First-principles data

* GeSi2C2 in R3m: rev-vdW-DF2 V/N 13.0 Å3/atom
* wurtzite InP in P63mc: r2SCAN+D4 computed minimum direct band gap 1.168 eV [measured: InP (P63mc): band gap 1.42 eV (nanostructure, 300 K, photoluminescence)]
* sarcopside-type Ni3P2O8 in P21/c: LAK largest local magnetic moment (spin contribution) 1.740 Bohr magnetons
* BN (boron nitride), 2D sheet, under an in-plane biaxial strain of +0.75%: Tersoff (force field) elastic strain energy 3.374 meV/atom, average in-plane stress σ_2D (+ tensile, − compressive) 2.621 N/m
* Al2Au2Th in P4/nmm, -1.5% biaxial strain parallel to (110): DFT-PBEsol (remark: without LO-TO splitting) ω_max(Γ) 360 cm⁻¹
* TiNbO4 in I-4m2: DFT-PBEsol D_calc 4.671 g/cc, mean nearest-neighbor separation 1.988 Å, cell length a 3.903 Å, lattice parameter c 9.556 Å, average nearest-neighbor distance at the 6-coordinate Nb site 1.996 Å
* SrAl2TiO6 in R32, at 3 GPa: DFT-PBEsol computed electronic band gap 1.93 eV
* CdSnSeTe in R3m: DFT-r2SCAN computed electronic band gap 0.00 eV